Q: What does mBJ give for Al5P2AsSb2 (space group Imm2)?
A: The calculated band gap is 1.54 eV.

Q: What does HSE06@PBE give for LaHfNO2 (space group Pmma) (at 5 GPa)?
A: The calculated band gap is 2.51 eV.
In experiments on LaHfNO2 (Pnma) at ambient pressure, the band gap is 3.35 eV.

Q: What does DFT (PBEsol) give for corundum-type Mg4Ta2O9 (under biaxial strain of -0.75% in the (0001) plane)?
A: The calculated band gap is 4.31 eV.

Task: estimate the PBEsol+D3(BJ) result for BaSr3O4 (space group Cmmm).
Answer: calculated band gap 2.65 eV